[LAK] LiMgPt₄ (#174) (remark: doubtful: it includes the strain energy of another functional's geometry): heat of formation = -0.53 eV atom⁻¹
[LAK] TiMo (#221) (remark: doubtful: it includes the strain energy of another functional's geometry): heat of formation = 0.06 eV atom⁻¹
[PBE+D3(BJ)] ordered MoS₁.₂₅Se₀.₇₅ (#6), Pm atomic arrangement with 25% mixed pairs: heat of formation = -0.89 eV atom⁻¹
[MACE-MPA-0 (machine-learned potential)] BaPbRu2O6 (I-42m): heat of formation = -1.46 eV atom⁻¹
[PBE] YSc₆GaN₈ (#25): heat of formation = -1.60 eV atom⁻¹
[MACE-MPA-0 (machine-learned potential)] Au₂BaSnO₄ (#164): heat of formation = -1.12 eV atom⁻¹
[TPSS] SrRu₂HfO₆ (#225) (remark: doubtful: it includes the strain energy of another functional's geometry): heat of formation = -1.39 eV atom⁻¹
[r2SCAN] Ga2AsSb (P3m1) (remark: doubtful: it includes the strain energy of another functional's geometry): heat of formation = -0.30 eV atom⁻¹
[PET-OMAD-S (machine-learned potential)] NbSi₄C₅ (#156): heat of formation = -0.09 eV atom⁻¹
[PBE+U] Sr₄Fe₆MoO₁₆ (#42): heat of formation = -2.26 eV atom⁻¹
[MACE-MPA-0 (machine-learned potential)] MnSi (F-43m): heat of formation = 0.67 eV atom⁻¹ [measured: MnSi (P213): formation enthalpy = -60 kJ/mol, or -0.311 eV/atom]
[PBE+D3(BJ)] beta-GaSe (P63/mmc): heat of formation = -0.57 eV atom⁻¹ [measured: GaSe (P-6m2): formation enthalpy = -159 kJ/mol (298 K)]
[r2SCAN] ordered Mg₀.₅Zn₀.₅O (#156), P3m1 atomic arrangement with 17% mixed pairs (remark: doubtful: it includes the strain energy of another functional's geometry): heat of formation = -2.27 eV atom⁻¹
[vdW-DF-cx] In₃Al₂As₃Sb₂ (#160) (remark: doubtful: it includes the strain energy of another functional's geometry): heat of formation = -0.15 eV atom⁻¹
[PBEsol] TiGe (#216): heat of formation = 0.48 eV atom⁻¹
[optB88-vdW] ordered Ta₀.₅Nb₀.₅As (#44): heat of formation = -0.52 eV atom⁻¹
[MACE-MPA-0 (machine-learned potential)] SnPtS₂Se₂ (#44): heat of formation = -0.37 eV atom⁻¹
[r2SCAN] NbW₂IrO₈ (#65) (remark: doubtful: it includes the strain energy of another functional's geometry): heat of formation = -1.94 eV atom⁻¹
[LDA] Bi₂Sb₂Se₃STe₂ (#160): heat of formation = -0.24 eV atom⁻¹
[PBEsol] In2Ga3Sb5 (R3m): heat of formation = -0.09 eV atom⁻¹
[PBEsol] TiSiO4 (Cmmm): heat of formation = -2.86 eV atom⁻¹
[AM05] CoFe (Cmmm) (remark: doubtful: it includes the strain energy of another functional's geometry): heat of formation = 0.02 eV atom⁻¹
[PBEsol] IrCoCuAl (#216): heat of formation = -0.25 eV atom⁻¹
[LDA] Laves phase CsBi₂ (#227): heat of formation = -0.45 eV atom⁻¹
[PBE] V₄AlSe₈ (#216): heat of formation = -0.78 eV atom⁻¹
[PBE+U] Pb₂NiWO₆ (#225): heat of formation = -1.75 eV atom⁻¹
[PBEsol] WSi₂ (#191) (remark: doubtful: it includes the strain energy of another functional's geometry): heat of formation = 0.25 eV atom⁻¹ [measured: WSi2 (I4/mmm): formation enthalpy = -91.8 kJ/mol, or -0.317 eV/atom]
[PBEsol] Pb₄FeTaO₈ (#65): heat of formation = -1.52 eV atom⁻¹
[MACE-MPA-0 (machine-learned potential)] Si₄CGe₃ (#38): heat of formation = 0.23 eV atom⁻¹
[SevenNet-l3i5 (machine-learned potential)] Ba3Hf3Al2C2 (P-4m2) (remark: doubtful: it relaxed to a cell whose proportions differ from the given one's by over 8%): heat of formation = 0.26 eV atom⁻¹
[rev-vdW-DF2] AuGaO₂ (#99): heat of formation = -0.51 eV atom⁻¹
[SevenNet-l3i5 (machine-learned potential)] NbZn2 (Fd-3m): heat of formation = -0.17 eV atom⁻¹